Calculations on ordered Mg0.4Cd0.6O (R3m, no. 160) with PBE yield a theoretical lowest direct band-gap energy E_dir of 0.174 eV.
Calculations on lead hafnium oxide (Amm2, no. 38) with AM05 yield a theoretical lowest direct band-gap energy E_dir of 2.808 eV. Experimentally, PbHfO3 (perovskite, Pbam) has a band gap of 3.4 eV (optical measurement).
With GW (G0W0 from PBE), we obtain for zinc-blende cadmium(II) sulfide (+1.5% biaxial strain in the (110) plane, other dimensions held) a theoretical lowest direct band-gap energy E_dir of 1.809 eV. Experimentally, unstrained CdS (zincblende, F-43m) has a band gap of 2.53 eV (0 K, direct).
With HSE06, we obtain for β-bismuth(I) iodide (+4.5% biaxial strain in the (001) plane) a theoretical lowest direct band-gap energy E_dir of 0.767 eV. In experiments on BiI (C2/m), the band gap is 0.14 eV (ARPES on cleaved).